Task: estimate the PET-MAD-S 1.6+D3(BJ) (machine-learned potential) result for Ga<sub>2</sub>SSb<sub>2</sub>Se<sub>5</sub> in #8.
Answer: average volume per atom 24.1 Å³/atom

Task: estimate the GGA-PBEsol result for LiHTe in Pmc21 (+2.25% biaxial strain in the (100) plane).
Answer: average volume per atom 22.8 Å³/atom

Experimentally, unstrained AuSn (P63/mmc) has a volume of 22.35 Å³/atom (diffraction).
Q: What does AM05 give for delta-AuSn (biaxially strained by -1% in the (0001) plane)?
A: The average volume per atom is 22.5 Å³/atom.

In experiments on unstrained SiC (R3m), the volume is 10.34 Å³/atom (diffraction).
Q: What does PET-OMAD-S (machine-learned potential) give for 21H-carborundum (biaxially strained by +3% in the (0001) plane)?
A: The average volume per atom is 10.9 Å³/atom.

Q: What does DFT-LDA give for ZnHfN2 in P3m1?
A: The average volume per atom is 11.6 Å³/atom.

Task: estimate the r²SCAN result for Al<sub>2</sub>As<sub>2</sub>Ga<sub>3</sub>N<sub>3</sub> in #5 (biaxially strained by +1.5% in the (001) plane).
Answer: average volume per atom 15.0 Å³/atom

Task: estimate the r²SCAN result for GeLaNbO<sub>6</sub> in #163.
Answer: average volume per atom 13.2 Å³/atom

Task: estimate the PET-OMat-S (machine-learned potential) result for C<sub>6</sub>HfMo<sub>2</sub>V<sub>4</sub>Zr in #6.
Answer: average volume per atom 11.3 Å³/atom

Q: What does GGA-PBEsol give for MgTiHgGa in Pmmm?
A: The average volume per atom is 17.4 Å³/atom.

Task: estimate the HSE12s+SOC result for Ga<sub>2</sub>Pt<sub>4</sub>ScTa in #187.
Answer: average volume per atom 16.5 Å³/atom

Experiment gives unstrained Li2Nb2O7Sr (I4/mmm) a volume of 11.76 Å³/atom (diffraction).
Q: What does GGA-PBEsol give for Ruddlesden–Popper Li<sub>2</sub>Nb<sub>2</sub>O<sub>7</sub>Sr in #139 (biaxially strained by -1% in the (001) plane)?
A: The average volume per atom is 11.6 Å³/atom.

Q: What does PET-OMAD-S (machine-learned potential) give for CHf<sub>2</sub>N in #12?
A: The average volume per atom is 11.8 Å³/atom.

Q: What does GGA-PBEsol give for FeMnPtPd2Ni3 in Pm (at 4.5 GPa)?
A: The average volume per atom is 12.4 Å³/atom.

Experiment gives SrBr2 (P4/n) a volume of 32.08 Å³/atom (diffraction).
Q: What does r2SCAN+rVV10 give for SrBr<sub>2</sub> (strontium dibromide) in #166?
A: The average volume per atom is 36.3 Å³/atom.

Q: What does GGA-PBEsol give for Ba<sub>2</sub>Pd<sub>2</sub>Pt<sub>2</sub>Sb<sub>3</sub> in #119?
A: The average volume per atom is 24.8 Å³/atom.

Task: estimate the PET-OMAD-S (machine-learned potential) result for AsGa<sub>4</sub>In<sub>3</sub>P<sub>6</sub> in #160 (biaxially strained by +1% in the (0001) plane).
Answer: average volume per atom 23.1 Å³/atom

Task: estimate the r²SCAN result for Al<sub>2</sub>Fe<sub>6</sub>N in #123 (remark: doubtful).
Answer: average volume per atom 11.5 Å³/atom

Q: What does r²SCAN give for TaV2Nb2Si10 in I4/mmm (at 2.5 GPa)?
A: The average volume per atom is 13.6 Å³/atom.

Task: estimate the GGA-PBEsol result for Au<sub>2</sub>MnPt<sub>9</sub> in #123 (biaxially strained by +0.75% in the (100) plane).
Answer: average volume per atom 15.2 Å³/atom

Task: estimate the SevenNet-l3i5 (machine-learned potential) result for Al<sub>2</sub>CoRu in #123.
Answer: average volume per atom 12.7 Å³/atom

Task: estimate the r²SCAN result for Al<sub>2</sub>CoO<sub>8</sub>Se in #65.
Answer: average volume per atom 8.9 Å³/atom

Q: What does GFN1-xTB (tight binding) give for Pb<sub>4</sub>Se<sub>5</sub>Zn in #166?
A: The average volume per atom is 25.2 Å³/atom.

Q: What does optB88-vdW give for B<sub>2</sub>CRh<sub>2</sub>Y in #139?
A: The average volume per atom is 12.4 Å³/atom.

Task: estimate the r²SCAN result for Al<sub>3</sub>Ga<sub>2</sub>In<sub>2</sub>Sb<sub>7</sub> in #160.
Answer: average volume per atom 30.9 Å³/atom

Task: estimate the DFT-LDA result for COTe in #160.
Answer: average volume per atom 23.4 Å³/atom

Q: What does GGA-PBEsol give for Ag<sub>2</sub>F<sub>5</sub>In in #63 (biaxially strained by +0.5% in the (010) plane)?
A: The average volume per atom is 17.2 Å³/atom.

Experiment gives PtSn4 (Ccce) a volume of 23.39 Å³/atom (diffraction).
Q: What does HSE give for PtSn4 in Ccce?
A: The average volume per atom is 23.6 Å³/atom.

Task: estimate the r²SCAN result for Cd<sub>4</sub>OS<sub>3</sub> in #31 (uniaxially strained by +1.5% along [100]).
Answer: average volume per atom 23.0 Å³/atom

Q: What does MACE-MPA-0 (machine-learned potential) give for Cr<sub>5</sub>InS<sub>8</sub> in #12?
A: The average volume per atom is 19.2 Å³/atom.

Q: What does PET-OMAD-S (machine-learned potential) give for BAl4AsSb4 in Imm2?
A: The average volume per atom is 25.4 Å³/atom.

Q: What does GGA-PBEsol give for BiLu<sub>2</sub>N in #129 (P = 4 GPa)?
A: The average volume per atom is 20.2 Å³/atom.

Task: estimate the AM05 result for CoMoPt<sub>2</sub> in #25 (parallel spins).
Answer: average volume per atom 13.9 Å³/atom